GaSeTeTl [P4mm, #99], under 4 GPa by PBEsol -> V/N 23 Å3/atom
tetragonal perovskite BaO3Ti, -2.4% isotropic strain within the (001) plane by PBE -> V/N 14 Å3/atom; vs experiment: unstrained BaO3Ti (P4mm): volume 12.86 Å³/atom (diffraction)
In5AlN6 [P31m] by GFN1-xTB (tight binding) -> V/N 16 Å3/atom
hexagonal K3Sb, under 4.5 GPa by r2SCAN -> V/N 35 Å3/atom; vs experiment: K3Sb (P63/mmc) at ambient pressure: volume 42.02 Å³/atom (diffraction)
α-OSn [P4/nmm, #129], starting from Cmca polymorph 2 by r2SCAN+rVV10 -> V/N 17 Å3/atom; vs experiment: volume 17.46 Å³/atom (diffraction)
hexagonal close-packed Sn by r2SCAN -> V/N 27 Å3/atom; vs experiment: Sn (I41/amd): volume 27.05 Å³/atom (diffraction)
MnRb2S2 [Ibam, #72] by MACE-MPA-0 (machine-learned potential) (remark: not the ground state) -> V/N 30 Å3/atom; vs experiment: volume 29.44 Å³/atom (diffraction)
As4Ga2NPSb4 [C222, #21] by PBE -> V/N 26 Å3/atom
ordered Sn0.75Si0.25 [R3m, #160] by GFN1-xTB (tight binding) -> V/N 31 Å3/atom
HfZr2N3 [Cm] by PBEsol -> V/N 12 Å3/atom
C3Ta2Zr [P-3m1, #164], uniaxial strain ε = +0.8% along [0001] by r2SCAN+SOC -> V/N 12 Å3/atom
YHfCoNi [Pmc21], +1.6% uniaxial strain along [100] by PET-MAD-S 1.6 (machine-learned potential) -> V/N 18 Å3/atom
In2AlAsSb2 [Imm2] by PET-OMAD-S (machine-learned potential) -> V/N 30 Å3/atom
Br2Cd3Cl2F2 [Fmmm, #69], uniaxial strain ε = +1% along [001] by LDA -> V/N 27 Å3/atom
CoMnNi3Pd3 [P-4m2, #115], uniaxial strain ε = +2% along [001] by PBEsol -> V/N 12 Å3/atom
PSbScV [P6_3mc, #186], under 5 GPa by PET-MAD-S 1.6 (machine-learned potential) -> V/N 18 Å3/atom